First-principles data

rock-salt SrS (Fm3̄m) was studied in PET-OMat-S (machine-learned potential), where its average volume per atom equals 27.9 Å³ per atom. In the lab, it shows a volume of 27.14 Å³/atom (diffraction).

Si (Ia3̄) (at 3 gigapascals) was studied in PET-MAD-S 1.6 (machine-learned potential), where its average volume per atom equals 17.8 Å³ per atom. In the lab, Si (Ia-3) at ambient pressure shows a volume of 18.26 Å³/atom (diffraction).

Sr₂MnFeO₆ (strontium manganese iron oxide) (P4/mmm) ((100) biaxial strain, ε = +1.6%) was studied in DFT (PBEsol), where its average volume per atom equals 11.2 Å³ per atom.

Within DFT (r2SCAN), WC-type NbN (at 12 gigapascals) is found to have an average volume per atom of 10.7 Å³ per atom. Experiment gives NbN (P-6m2) at ambient pressure a volume of 10.44 Å³/atom (diffraction).

NaKCl₂ (sodium potassium chloride) (R3̄m) was studied in PET-OMat-S (machine-learned potential), where its average volume per atom equals 27.5 Å³ per atom.

Within DFT (LDA), In2Al2NAs3 (Pm) (+2.4% uniaxial strain along [100]) is found to have an average volume per atom of 20.8 Å³ per atom.

Ga4N (Pm-3m) was studied in DFT (PBE), where its average volume per atom equals 16.7 Å³ per atom.

InGaAlSb₃ (indium gallium aluminum antimonide) (P3m1) ((0001) biaxial strain, ε = -3.6%) was studied in DFT (PBEsol), where its average volume per atom equals 29.0 Å³ per atom.

Within DFT (PBEsol), LaIn₂N₃ (lanthanum indium nitride) (P3̄m1) (P3̄m1 ordering, 17% unlike pairs) is found to have an average volume per atom of 14.3 Å³ per atom.

Within SevenNet-l3i5 (machine-learned potential), Sc2YAlO6 (R3) is found to have an average volume per atom of 11.6 Å³ per atom.

Within DFT (r2SCAN), Mg₃Cu₃S₅Se (P3m1) is found to have an average volume per atom of 20.5 Å³ per atom.

Within MACE-MPA-0 (machine-learned potential), Ba₃CaTa₂O₉ (barium calcium tantalum oxide) (P6₃/mmc) is found to have an average volume per atom of 16.1 Å³ per atom.

PtCuAl (F-43m) was studied in PET-OMat-S (machine-learned potential), where its average volume per atom equals 15.9 Å³ per atom.

ZrTaCN (P3m1) was studied in DFT (PBE), where its average volume per atom equals 11.7 Å³ per atom.

Within DFT (LDA), Rb₃Ag₃Bi₂ intermetallic (P6̄m2) is found to have an average volume per atom of 31.4 Å³ per atom.

Pt₂Ni₂SiGe₃ (Pm) was studied in DFT (PBE), where its average volume per atom equals 15.1 Å³ per atom.

Cu₂CoMnO₄ (copper cobalt manganese oxide) (I4̄m2) was studied in PET-OMat-S (machine-learned potential) (remark: doubtful: it relaxed to a cell whose proportions differ from the given one's by over 8%), where its average volume per atom equals 10.5 Å³ per atom.

Within DFT (r2SCAN), Ti₃Mo₃Al₂C₄ (titanium molybdenum aluminum carbide) (P3m1) (at 10 gigapascals) is found to have an average volume per atom of 11.8 Å³ per atom.

Within DFT (PBE), HfZrN2 (P4/mmm) is found to have an average volume per atom of 11.8 Å³ per atom.

Within MACE-MPA-0 (machine-learned potential), MgCdSiGeO₆ (R3) ((0001) biaxial strain, ε = +1.5%) is found to have an average volume per atom of 10.6 Å³ per atom.

Within DFT (PBE), CaFe₃Al₉ intermetallic (R32) is found to have an average volume per atom of 16.7 Å³ per atom.

FePd2PtNi4 (P4mm) was studied in MACE-MPA-0 (machine-learned potential), where its average volume per atom equals 12.9 Å³ per atom.

ScY₂Al₂N₅ (scandium yttrium aluminum nitride) (C2/m) was studied in DFT (PBE), where its average volume per atom equals 12.1 Å³ per atom.

AlB3N4 (P-6m2) (at 1.5 GPa) was studied in PBE+D3(BJ), where its average volume per atom equals 10.2 Å³ per atom.